FeGa3 (iron trigallide) in P42/mnm by r2SCAN -> mean linear thermal expansion at 300 K 8.8 ppm/K, mean linear thermal expansion from 300 to 1000 K 9.4 ppm/K, fully quasi harmonic thermal expansion at 300 K 9.1 ppm/K, mean Gruneisen parameter at 300 K 1.23, thermal pressure at 300 K 3.0 MPa/K, zero point swelling 0.44 % of volume
BaGe2O5 in Cmce by r2SCAN -> mean linear thermal expansion at 300 K 10.5 ppm/K, fully quasi harmonic thermal expansion at 300 K 11.4 ppm/K, mean Gruneisen parameter at 300 K 1.26, thermal pressure at 300 K 3.2 MPa/K, zero point swelling 0.73 % of volume, volume at 300 K 12.45 Å³/atom
AgInS2 (silver indium sulfide) in R-3m by r2SCAN -> mean linear thermal expansion at 300 K 21.0 ppm/K, mean Gruneisen parameter at 300 K 2.38, thermal pressure at 300 K 4.7 MPa/K, zero point swelling 0.56 % of volume, volume at 300 K 20.35 Å³/atom, density at 300 K 5.85 g/cm³ [expt.: volume 19.76 Å³/atom (diffraction); AgInS2 (chalcopyrite, I-42d): density 5 g/cm³ (X-ray)]
antiperovskite Sc3InN in Pm-3m by r2SCAN -> mean linear thermal expansion at 300 K 8.7 ppm/K, mean linear thermal expansion from 300 to 1000 K 9.8 ppm/K, fully quasi harmonic thermal expansion at 300 K 9.0 ppm/K, electrons part of thermal expansion 0.1 ppm/K, mean Gruneisen parameter at 300 K 1.39, thermal pressure at 300 K 2.9 MPa/K
Sc3SnB in Pm-3m by r2SCAN -> mean linear thermal expansion at 300 K 9.0 ppm/K, mean linear thermal expansion from 300 to 1000 K 9.9 ppm/K, fully quasi harmonic thermal expansion at 300 K 9.4 ppm/K, mean Gruneisen parameter at 300 K 1.30, thermal pressure at 300 K 2.3 MPa/K, zero point swelling 0.51 % of volume
yttrium scandium oxide (Y3ScO6) in Ia-3 by r2SCAN -> mean linear thermal expansion at 300 K 7.3 ppm/K, mean linear thermal expansion from 300 to 1000 K 8.6 ppm/K, fully quasi harmonic thermal expansion at 300 K 7.6 ppm/K, mean Gruneisen parameter at 300 K 1.41, thermal pressure at 300 K 3.3 MPa/K, zero point swelling 0.66 % of volume
ScAlO3 perovskite in Pnma by r2SCAN -> mean linear thermal expansion at 300 K 7.2 ppm/K, mean linear thermal expansion from 300 to 1000 K 9.1 ppm/K, fully quasi harmonic thermal expansion at 300 K 7.4 ppm/K, mean Gruneisen parameter at 300 K 1.52, thermal pressure at 300 K 4.7 MPa/K, zero point swelling 0.90 % of volume [expt.: linear thermal expansion coefficient 9 10⁻⁶/K (283 to 1373 K, high-temperature X-ray powder diffraction)]
titanium vanadium carbide (Ti3VC4) in Cmmm by r2SCAN -> mean linear thermal expansion at 300 K 6.8 ppm/K, mean linear thermal expansion from 300 to 1000 K 8.4 ppm/K, fully quasi harmonic thermal expansion at 300 K 7.0 ppm/K, electrons part of thermal expansion 0.1 ppm/K, mean Gruneisen parameter at 300 K 1.87, thermal pressure at 300 K 5.5 MPa/K
distorted infinite-layer FeCaO2 by r2SCAN+U -> mean linear thermal expansion at 300 K 8.4 ppm/K, mean linear thermal expansion from 300 to 1000 K 9.8 ppm/K, fully quasi harmonic thermal expansion at 300 K 8.7 ppm/K, mean Gruneisen parameter at 300 K 0.91, thermal pressure at 300 K 2.4 MPa/K, zero point swelling 0.75 % of volume
Nb2SnC MAX phase in P63/mmc by r2SCAN -> mean linear thermal expansion at 300 K 7.6 ppm/K, mean linear thermal expansion from 300 to 1000 K 8.3 ppm/K, fully quasi harmonic thermal expansion at 300 K 8.0 ppm/K, mean Gruneisen parameter at 300 K 1.70, thermal pressure at 300 K 3.8 MPa/K, zero point swelling 0.43 % of volume [expt.: linear thermal expansion coefficient 7.8 10⁻⁶/K (211 MAX phase, polycrystal, dilatometry)]
LaLuO3 in Pnma by r2SCAN -> mean linear thermal expansion at 300 K 7.4 ppm/K, mean linear thermal expansion from 300 to 1000 K 8.4 ppm/K, fully quasi harmonic thermal expansion at 300 K 7.7 ppm/K, mean Gruneisen parameter at 300 K 1.42, thermal pressure at 300 K 3.4 MPa/K, zero point swelling 0.52 % of volume [expt.: linear thermal expansion coefficient 4.1 10⁻⁶/K (perovskite, 298 to 1273 K)]
iridium silicide (Ir3Si) in I4/mcm by r2SCAN -> mean linear thermal expansion at 300 K 7.3 ppm/K, mean linear thermal expansion from 300 to 1000 K 7.8 ppm/K, fully quasi harmonic thermal expansion at 300 K 7.7 ppm/K, electrons part of thermal expansion 0.1 ppm/K, mean Gruneisen parameter at 300 K 2.48, thermal pressure at 300 K 7.0 MPa/K